Simulation summary

CaMnFeC₂ in I4̄m2; DFT-r2SCAN; average volume per atom: 12 Å³/atom
Sr₂BiAlO₆ in Fm3̄m; DFT-r2SCAN; average volume per atom: 13 Å³/atom
CsK₂Cu₂F₇ in I4/mmm; r2SCAN+U; average volume per atom: 15 Å³/atom
Sr4Bi2N in I4/mmm; r2SCAN+rVV10; average volume per atom: 32 Å³/atom
Fe₄NiIrSi₂ in P4̄m2; DFT-r2SCAN; average volume per atom: 12 Å³/atom
RhPt₂Zn in P4/mmm; DFT-r2SCAN; average volume per atom: 14 Å³/atom
Sc₂CoSi₂ in C2/m; DFT-r2SCAN; average volume per atom: 16 Å³/atom
AgCoF₅ in C2/m; r2SCAN+U; average volume per atom: 14 Å³/atom; vs measured: AgCoF5 (C2/c): volume 13.41 Å³/atom (293 K, diffraction)